Simulation summary

## triclinic Li$_{9}$Mn$_{7}$O$_{16}$ (No. 2)
r2SCAN+U results
volume: 8.9 Å³ per atom

## tetragonal MgBeSn$_{2}$As$_{4}$ (No. 82)
r2SCAN results
volume: 24.8 Å³ per atom

## cubic Rb$_{2}$KFeF$_{6}$ (No. 225)
r2SCAN+U results
volume: 17.5 Å³ per atom
measured: volume 17.44 Å³/atom (293 K, diffraction)

## hexagonal Ho$_{4}$TeSe$_{3}$ (No. 194)
r2SCAN results
volume: 24.5 Å³ per atom